DFT results

[HSE06] Na2VCl5 (space group C2/m): largest absolute integrated magnetization in any V atomic sphere = 1.75 μ_B
[r²SCAN] TiPd6Te (space group P4/mmm): average atomic basin volume of titanium from Bader analysis = 9.5 Å3, average atomic basin volume of palladium from Bader analysis = 16.2 Å3, average atomic basin volume of tellurium from Bader analysis = 19.8 Å3
[r²SCAN+U] BaSrCoO4 (space group P21/m): magnetic moment per atom = 0.00 μB/atom
[r²SCAN+U] nickel fluoride (NiF2) (space group Pbcn): modulus of rigidity = 46.8 GPa, E = 124 GPa, Poisson ratio (ν) = 0.33, calculated density = 4.89 g/cm3, K = 117 GPa, universal anisotropy index A^U = 0.63 [experiment: NiF2 (P42/mnm): shear modulus 45.9 GPa, density 4.7 g/cm³ (298 K), bulk modulus 119.7 GPa (single crystal, Voigt-Reuss-Hill average of measured single-crystal constants); NiF2 (rutile, P42/mnm): Poisson's ratio 0.331 (300 K, Hill average from single-crystal elastic constants, ultrasonic pulse)]
[r²SCAN+U+rVV10 shifted to the HSE06 gap] In3CrCl6 (space group R-3c): long-wavelength refractive index = 2.21, ε∞ = 4.87, optical constant n at 589 nm = 2.49, Δn (long-wavelength limit) = 0.062, 589 nm birefringence = 0.068, direct absorption edge (α = 1 μm⁻¹) = 2.38 eV
[r²SCAN shifted to the HSE06 gap] AuV2S4 (space group Imm2): long-wavelength refractive index = 3.44, ε∞ = 11.9, optical constant n at 589 nm = 3.15, Δn (long-wavelength limit) = 0.539, 589 nm birefringence = 0.345, direct absorption edge (α = 1 μm⁻¹) = 1.28 eV
[r²SCAN] Tl3O4 (space group Fd-3m): ratio of absorption cross-section to particle volume for a small sphere suspended in water at wavelengths of 400 to 700 nm = 9.6 μm²/μm³, ratio of absorption cross-section to particle volume for a small sphere suspended in water at wavelengths of 700 to 1350 nm = 21 μm²/μm³
[r²SCAN] copper molybdate (CuMoO4) (space group P-1): conduction-band effective mass at 25° to the b direction = 2.6 m₀, electron effective mass along a direction 19° from [100] = 16 m₀, effective mass of electrons at an angle of 6° to the normal of the ab plane = 33 m₀
[r²SCAN] Ti2TaAuC (space group P4/mmm): average interband dielectric loss factor ε″ over the 800–2500 nm band = 23
[r²SCAN + spin-orbit coupling] Rb8Ga5H15 (space group Fd-3): hole-band spin splitting = 0.00 meV, k-linear spin-splitting coefficient of the valence band = 0.00 eV Å, spin-splitting energy ΔE (CB) = 0.00 meV, SOC-induced spin-splitting parameter α (conduction band) = 0.00 eV Å
[r²SCAN] YMg4Ga2 (space group P42/mnm): average volume per atom = 21.5 Å³ per atom
[r²SCAN+U] Ba4Mn3O7(BO3) (space group Amm2): Pugh's ratio B/G = 1.98, longitudinal acoustic velocity = 5.82 km/s, transverse sound velocity = 3.20 km/s, average sound velocity = 3.57 km/s, Debye temperature TD = 440 K, minimal lattice thermal conductivity (k_min) = 1.2 W/m-K